Calculations on Zr5Ir3Au7 in Cmcm, orthorhombic with DFT (r2SCAN) yield a magnetization M of 0.00 μB per atom.
Calculations on Ba4LaAsS4 in I4/m, tetragonal with HSE06+D3 yield a formation energy from the elements of -2.26 eV per atom.
Calculations on a neutral C vacancy in V2AlC MAX phase in P63/mmc with r2SCAN with the RPA's correction yield a carbon vacancy energy E_vac with the random-phase approximation (RPA) correction of 2.11 eV.
With DFT (r2SCAN), we obtain for PbZrO4 in Cmmm a magnetization M of 0.00 μB per atom.
Experiment gives Nb2O5 (orthorhombic T-phase, Pbam) a band gap of 3.42 eV (powder, UV-vis spectroscopy). With DFT (r2SCAN), we obtain for Nb2O5 in I-4, tetragonal a computed smallest valence-to-conduction band separation at the same k-point of 2.87 eV.
With HSE06 with spin-orbit coupling where it matters, at 300 K, we obtain for Sr2Al(PO4)(OH)4 in I-4, tetragonal a HSE06 electron DOS mass of 0.46 m0.
Calculations on RhIr in P-6m2, hexagonal (no spin) with DFT (r2SCAN) yield a volume of 14.0 Å3/atom.
Calculations on Hf13Mo3N16 in P3m1, trigonal with DFT (r2SCAN) yield a crystallographic density D_x of 12.96 g/cm^3, an energy relative to competing phases of 146 meV atom⁻¹, a cohesive energy E_c of 7.08 eV per atom and a DOS at E_F of 0.27 per eV per atom.
Calculations on MgTa2N in P6_3/mmc, hexagonal with DFT (r2SCAN) yield a formation energy from the elements of -0.48 eV per atom.
Calculations on low-temperature Ni3Sn2 with hybrid DFT (HSE06) yield a volume of 14.9 Å3/atom.
Calculations on interstitial H in CdAl2SnAs4 in I-4 with r2SCAN+rVV10 (remark: may include the filling of a band) yield a binding energy of a single interstitial H atom of -1.43 eV.
Calculations on K4Cu2Te2S in C2/c with r2SCANh yield a computed smallest valence-to-conduction band separation at the same k-point of 3.11 eV, a crystallographic density D_x of 3.01 g/cm^3 and an energy relative to competing phases of 48 meV atom⁻¹.
Calculations on YSc3C3 in P2_13, cubic with r2SCAN+rVV10 yield a crystallographic density D_x of 4.29 g/cm^3 and a cohesive energy E_c of 6.30 eV per atom.
With DFT (r2SCAN), we obtain for Co3Ge in Cmcm, orthorhombic a magnetization M of 1.05 μB per atom.
With DFT (r2SCAN), we obtain for Ba2PbHf2O7 in P4/nmm, tetragonal a magnetization M of 0.00 μB per atom.
Calculations on W3Mo2O15 in Cc, monoclinic with hybrid DFT (HSE06) yield a computed band gap of 3.58 eV.